Simulation summary

[PW91] trigonal PdRb2C2 (space group P-3m1), +1.5% biaxial strain parallel to (0001): theoretical minimum direct band gap = 1.488 eV; vs experiment: unstrained PdRb2C2 (P-3m1): smallest direct gap = 2.77 eV (powder, diffuse reflectance)
[DFT-PBE] orthorhombic Ti2N2O (space group Cmc21), +2% strain applied along the [100] axis (remark: doubtful: the k-points may have missed a band edge, or a crossing of bands): electron effective mass = 0.99 m0
[HSE06@PBE] rorisite (CaFCl) (space group P4/nmm), under 5 GPa: theoretical minimum direct band gap = 7.177 eV
[PBE0@PBE] Ge2Ta2O7 (space group Fd-3m): theoretical Eg = 4.35 eV
[DFT-PBEsol] GaInAsBi (space group Pmm2), on the lattice of GaInAsSb: mean nearest-neighbour distance = 2.570 Å, average Bi-site bond length (4 nearest neighbors) = 2.735 Å
[DFT-PBE] Li2HfMoO6 (space group R3): cell volume per atom = 10.9 A^3/atom
[DFT-PBE] 3C-GaP, under biaxial strain of +2.4% in the (001) plane, other dimensions fixed: mean nearest-neighbour distance = 2.421 Å, min. P–1NN distance = 2.421 Å, longest P–X distance (X = first-shell neighbor) = 2.421 Å
[DFT (LDA)] alumotantite (TaAlO4), +0.5% biaxial strain parallel to (001): electron effective mass = 0.85 m0